First-principles data

| Crystal | Space group | System | Theory | Remark | Result | measured |
|---|---|---|---|---|---|---|
| monoclinic PbB2S2OF2 | Cm | - | r²SCAN+rVV10 | doubtful: the cell and its end members may not have kept one structure | energy of mixing ΔE_mix (reference states: PbB2O3F2 and PbB2S3F2, both in space group P31m) 58.50 meV atom⁻¹ | - |
| cubic SnTaTi2 | Fm-3m | - | GGA-PBEsol | - | Debye temperature from elastic wave velocities 290.0 K | - |
| rhombohedral BeCd2Mg2Te5 | R3m | - | PET-OMAD-S (machine-learned potential) | without LO-TO splitting | highest optical phonon frequency at Γ 463 cm^-1 | - |
| rhombohedral Bi3SbSe2Te4 | R3m | - | rVV10 | - | E_form -0.24 eV/atom | - |
| tetragonal AlInSrSe4 | P4/nbm | - | r²SCAN+D3(BJ)-ATM | - | one-third of the trace of the high-frequency dielectric tensor 5.537; directionally averaged long-wavelength refractive index 2.353; linear birefringence (e-ray index minus o-ray index) 0.283 | - |
| monoclinic AuLaSO2 | P21 | (001) biaxial strain, ε∥ = -3.6%, ε⊥ = 0 | HSE | - | calculated direct band gap 2.728 eV; strain energy per atom 20.87 meV atom⁻¹; direction-averaged in-plane stress σip (positive for tension) -4.852 GPa | - |
| trigonal AlGa2P2As | P-3m1 | - | PET-OMAD-S (machine-learned potential) | without LO-TO splitting | highest optical phonon frequency at Γ 271 cm^-1 | - |
| tetragonal Al2GaSb3 | I-4m2 | - | DD-PBE0 | - | calculated energy band gap 1.00 eV | - |
| orthorhombic AuWTi2 | Ama2 | - | r²SCAN+SOC | doubtful: it includes the strain energy of another functional's geometry | E_form -0.23 eV/atom | - |
| monoclinic BiSI | C2/m | - | r²SCAN+D3(BJ) | - | volume 31.6 Å³/atom | BiSI (Pnma): volume 29.62 Å³/atom (diffraction) |
| Pb3Sn3S2Se4 | P-3m1 | +0.75% uniaxial strain along [1-100] | GGA-PBEsol | - | strain energy per atom 0.271 meV atom⁻¹; applied uniaxial stress (σ > 0 for tension) 0.440 GPa | - |
| rhombohedral SnAs2Te4 | R-3m | - | rVV10 | - | lowest zone-centre optic mode frequency (negative when imaginary) -43.39 cm^-1 | - |
| trigonal Pt3TeSe5 | P3m1 | - | r²SCAN | - | near-Fermi-level density of states (DOS, window half-width ≈ 0.2 eV) 0.259 states/eV per atom | - |
| cubic BiAgSrBa | F-43m | ε_biax = +4.5% in the (111) plane | PET-OMAD-S (machine-learned potential) | - | volume 35.5 Å³/atom | - |
| tetragonal Zn2Cu2Ca | I4/mmm | - | GGA-PBEsol | - | volume 16.9 Å³/atom | - |
| tetragonal ordered In0.5Ga0.5Te | P4/mmm | P = 6 GPa | HSE | - | near-Fermi-level density of states (DOS, window half-width ≈ 0.2 eV) 0.354 states/eV per atom | - |
| trigonal ordered ZrPtSe3.5Te0.5 | P3m1 | [1-100] axis strained uniaxially by +1.5% | r²SCAN+D3(BJ) | - | average lateral strain -0.559 % | - |
| β-Mg2P2O7 | C2/m | - | GGA-PBEsol | - | volume 10.7 Å³/atom | volume 10.69 Å³/atom (diffraction) |
| trigonal Ga2H2IBr3 | P3m1 | - | rVV10 | - | near-Fermi-level density of states (DOS, window half-width ≈ 0.2 eV) 0.540 states/eV per atom | - |
| NaNbTe2 | P-6m2 | - | WC+SOC | doubtful: the gap is so narrow that the bands may be inverted | hole effective mass mh* harmonically averaged over directions 0.499 m₀ | - |
| monoclinic ordered LiGaSe1.5Te0.5 | C2 | - | r²SCAN | - | lowest zone-centre optic mode frequency (negative when imaginary) 67.53 cm^-1; one-third of the trace of the high-frequency dielectric tensor 5.721; directionally averaged long-wavelength refractive index 2.392 | - |
| orthorhombic SnMnBaSb | Cmcm | - | HSE | - | near-Fermi-level density of states (DOS, window half-width ≈ 0.2 eV) 0.264 states/eV per atom; spin polarization near the Fermi level 0.32 %; largest on-site spin moment 4.531 μ_B | - |
| orthorhombic ordered Ba0.5Ca0.5NiRuGe2 | C222 | - | optB88-vdW | doubtful: it includes the strain energy of another functional's geometry | E_form -0.46 eV/atom | - |
| tetragonal Zn3LaSi | I4mm | using the LaZn3Al cell parameters | r²SCAN | - | c-axis resistivity–mean free path product 17.83 10⁻¹⁶ Ω m² | - |